Cu4MoPt5 [P4/mmm], -1% biaxial strain in the (001) plane
functional: r2SCAN meta-GGA
cell volume per atom: 14 A^3/atom

As2BaGeO8 [C2/m]
functional: HSE06 hybrid DFT
cell volume per atom: 14 A^3/atom

chalcopyrite AgTe2Tl
functional: r2SCAN meta-GGA
cell volume per atom: 35 A^3/atom
experiment: AgTe2Tl (I-4m2): volume 29.23 Å³/atom (diffraction)

Bi6Se5 [C2/m]
functional: HSE06 hybrid DFT
cell volume per atom: 29 A^3/atom

CHfTa2 [Cmmm], Cmmm order with 67% unlike pairs
functional: GGA-PBEsol
cell volume per atom: 16 A^3/atom

CoCrO6Y2 [R-3]
functional: SevenNet-l3i5 (machine-learned potential)
cell volume per atom: 11 A^3/atom

CdCl3Li [C2/m]
functional: rev-vdW-DF2
cell volume per atom: 25 A^3/atom

CaCo2O3 [Cmmm]
functional: GGA-PBEsol
remark: doubtful
cell volume per atom: 11 A^3/atom

S2SeSn6Te3 [C2/m]
functional: PET-MAD-S 1.6 (machine-learned potential)
cell volume per atom: 29 A^3/atom

Al2N4SnZn [Pm]
functional: GGA-PBEsol
cell volume per atom: 12 A^3/atom

CaYLi2Sn2 [P-3m1]
functional: rev-vdW-DF2
cell volume per atom: 25 A^3/atom

CS2 [P42/mnm]
functional: r²SCAN+D3(BJ)
cell volume per atom: 27 A^3/atom

ordered In0.4Ga0.6N [R3m], +0.5% uniaxial strain along [11-20]
functional: GGA-PBEsol
cell volume per atom: 13 A^3/atom

K2UO4 [I4/mmm]
functional: r2SCAN meta-GGA
cell volume per atom: 18 A^3/atom
experiment: volume 17.62 Å³/atom (diffraction)

ordered MnSe0.5Te0.5 [Pmmn]
functional: r2SCAN meta-GGA
remark: not the ground state
cell volume per atom: 23 A^3/atom

Mg2TaN3 [C2/m]
functional: r2SCAN meta-GGA
cell volume per atom: 10 A^3/atom